Simulation summary

BaPtZn (P63/mmc, no. 194)
functional: rev-vdW-DF2
remark: doubtful
DOS within ~0.4 eV of EF: 0.399 states/eV per atom

Au9AgIn2 (P4/mmm), neutral Au vacancy (site 4 of 4), 24-atom cell
functional: DFT-r2SCAN
DOS within ~0.4 eV of EF: 0.305 states/eV per atom

Sn9SrY2 (P4/mmm, no. 123), scandium substitutional on yttrium, 1 in 4
functional: GAM
DOS within ~0.4 eV of EF: 0.502 states/eV per atom

Cu5Ni (Amm2, no. 38), neutral copper on the nickel site, 36-atom cell
functional: HISS
DOS within ~0.4 eV of EF: 0.239 states/eV per atom

Ga3HfRh4 (P4/mmm, no. 123), zinc substitutional on gallium (site 2 of 3), 1 in 12
functional: r2SCAN+SOC
DOS within ~0.4 eV of EF: 0.326 states/eV per atom

HfZrTiNi4AsP3 (Pm)
functional: DFT-HSE06
remark: doubtful: the average over energy may be far from the value at the Fermi level itself, and can even change the other way
DOS within ~0.4 eV of EF: 0.172 states/eV per atom

CInZr2 (R-3m, no. 166), magnesium substitutional on indium, 1 in 7
functional: MS1
DOS within ~0.4 eV of EF: 0.376 states/eV per atom

As3Ba2Pd3 (Immm, no. 71)
functional: DFT-PBEsol
DOS within ~0.4 eV of EF: 0.378 states/eV per atom

CaCuGa2Sn (C2)
functional: DFT-r2SCAN
DOS within ~0.4 eV of EF: 0.208 states/eV per atom

Cu8In3Sn (Cm, no. 8), neutral vacant copper site (site 4 of 4), 36-atom cell
functional: DFT-HSE06
DOS within ~0.4 eV of EF: 0.187 states/eV per atom

ordered MoSe1.5Te0.5 (Pm, no. 6), neutral vacant molybdenum site (next to 2 Mo, 5 Se and 1 Te), 24-atom cell
functional: rVV10
DOS within ~0.4 eV of EF: 0.315 states/eV per atom

Fe6Ga6Y (Immm, no. 71)
functional: DFT-HSE06
DOS within ~0.4 eV of EF: 0.335 states/eV per atom
spin polarisation of the electronic states near the Fermi level: -15.27 %
maximum atom-resolved spin moment: 2.879 μ_B
experiment: Fe6Ga6Y (alloy, I4/mmm): ordered moment 1.68 μB (for Fe, 15 K, neutron powder diffraction)

Zr3Ti3NiSb2 (P31m), neutral Ni-on-Sb antisite, 27-atom cell
functional: DFT-r2SCAN
DOS within ~0.4 eV of EF: 1.000 states/eV per atom

B2Co5Si (Fmmm, no. 69), platinum substitutional on cobalt (3-fold site), 1 in 20
functional: DFT-PBEsol
DOS within ~0.4 eV of EF: 0.956 states/eV per atom
spin polarisation of the electronic states near the Fermi level: -22.69 %
net magnetic moment of the simulation cell (spin only): 6.58 μ_B
maximum atom-resolved spin moment: 0.684 μ_B

Al6CuRu3 (Amm2, no. 38)
functional: DFT-HSE06
DOS within ~0.4 eV of EF: 0.258 states/eV per atom

BNi (Cmcm, no. 63), sulfur substitutional on boron, 1 in 12
functional: r2SCAN-L
DOS within ~0.4 eV of EF: 0.404 states/eV per atom

CsCl-type RuSi (Pm-3m, no. 221), antimony substitutional on silicon, 1 in 16
functional: DFT-HSE06
DOS within ~0.4 eV of EF: 0.123 states/eV per atom

CSi7 (P-4m2, no. 115), neutral vacant carbon site, 32-atom cell
functional: GFN1-xTB (tight binding)
DOS within ~0.4 eV of EF: 0.160 states/eV per atom

PbPd2Sc2 (P4/mbm, no. 127)
functional: HSEsol+SOC
DOS within ~0.4 eV of EF: 0.387 states/eV per atom

Mo4Se10Ta (P1, no. 1), vanadium substitutional on molybdenum (site 3 of 4), 1 in 8
functional: r2SCAN+D3(BJ)
DOS within ~0.4 eV of EF: 0.347 states/eV per atom
spin polarisation of the electronic states near the Fermi level: 6.35 %
net magnetic moment of the simulation cell (spin only): 1.138 μ_B
maximum atom-resolved spin moment: 1.055 μ_B

Co2GeRuSi2 (P4mm, no. 99)
functional: DFT-r2SCAN
DOS within ~0.4 eV of EF: 0.337 states/eV per atom
spin polarisation of the electronic states near the Fermi level: -23.45 %
maximum atom-resolved spin moment: 0.969 μ_B

Mo2Te8TiW (P-6m2, no. 187), phosphorus substitutional on tellurium (site 1 of 4), 1 in 24
functional: HISS
DOS within ~0.4 eV of EF: 0.138 states/eV per atom

Sc2WBiO8 (Cmmm)
functional: DFT-HSE06
DOS within ~0.4 eV of EF: 0.101 states/eV per atom

BaGa6Zn2 (P4/mmm, no. 123), aluminum substitutional on gallium (10-fold site), 1 in 24
functional: r2SCAN+SOC
remark: doubtful
DOS within ~0.4 eV of EF: 0.317 states/eV per atom